DFT results

pyrite-type RuS2, at 6 GPa by DFT-PBEsol -> calculated band gap 0.48 eV [measured: RuS2 (Pa-3) at ambient pressure: band gap = 1.22 eV (single crystal, optical absorption)]
Zn4Mg2Se3S2Te [P1, #1] by DFT-HSE06 -> formation energy -1.03 eV per atom
ordered SnS1.5Se0.5 [P-1, #2], +0.8% biaxial strain in the (100) plane by PBE0 -> calculated smallest direct gap 2.366 eV
GeSi5C2 [Pmm2] by HISS (remark: doubtful) -> calculated band gap 0.47 eV
ordered TiSSe0.5Te0.5 [P3m1, #156] by r²SCAN+rVV10 -> volume 21.8 Å³ per atom
Zn5CuNi2 [I4/mmm, #139] by DFT (LDA) -> volume 11.8 Å³ per atom
ordered Ba0.75Sr0.25 [Fm-3m, #225] by PET-OMat-S (machine-learned potential) -> volume 61.0 Å³ per atom
Al2YSc2N5 [R3m, #160], -1.5% biaxial strain in the (0001) plane by DFT (LDA) -> volume 10.2 Å³ per atom
Li3H3P2 [Pm, #6] by DFT-r2SCAN (remark: without LO-TO splitting) -> highest zone-center phonon frequency 2346 cm⁻¹
Na3TaSe3S [Cm] by DFT-r2SCAN -> volume 31.0 Å³ per atom
B5P3Sb2 [R3m, #160], +2% biaxial strain in the (0001) plane by HSEsol -> calculated band gap 0.84 eV
SnRh2Ba [R-3m, #166], -0.75% uniaxial strain along [0001] by DFT-HSE06 -> calculated band gap 0.00 eV
Ba2Zn3Si [P-6m2] by LDA (VWN) -> density of states within about 0.2 eV of the Fermi level 0.578 states/eV per atom
In2Ti6C [P4/mmm, #123] by DFT-PBEsol -> lowest optical phonon at the zone centre (negative if imaginary) 119.5 cm⁻¹
ZnIr2Sn2 [C2/m] by DFT-PBEsol -> volume 17.9 Å³ per atom
AlGa2As3 [P3m1, #156], +3.6% biaxial strain in the (0001) plane, other dimensions held by WC -> calculated band gap 0.16 eV
CuAu [C2/m, #12] by PET-MAD-S 1.6 (machine-learned potential) -> volume 14.6 Å³ per atom [measured: CuAu (P4/mmm): volume = 14.39 Å³/atom (diffraction)]
ordered Mg0.5Cd0.5Se0.25S0.75 [Imm2, #44] by PET-OMAD-S (machine-learned potential) -> formation energy -0.96 eV per atom
BaAs2P [C2/m, #12] by DFT-r2SCAN -> lattice constant a 11.88 Å, lattice constant b 7.993 Å, lattice constant c 4.980 Å, density 4.860 g/cm³, mean distance to the nearest neighbour 2.536 Å, β of the conventional cell 113.1 °
HgTl2SiSe4 [I-42m, #121], +2.4% shear strain between [110] and [001] by AM05 -> energy relative to the unstrained cell 0.328 meV/atom, shear stress 0.165 GPa
AlPtGe [F-43m, #216] by DFT-PBEsol -> bulk modulus 137 GPa
AlCdIr2 [P4/mmm, #123] by PET-OMat-S (machine-learned potential) -> formation energy -0.39 eV per atom
ZrCdAg2O4 [I-4, #82] by DFT-HSE06 -> calculated smallest direct gap 1.884 eV
W2Se3Te [P3m1], -1.5% biaxial strain in the (0001) plane by rVV10 -> energy relative to the unstrained cell 6.169 meV/atom, mean in-plane stress, positive in tension -2.986 GPa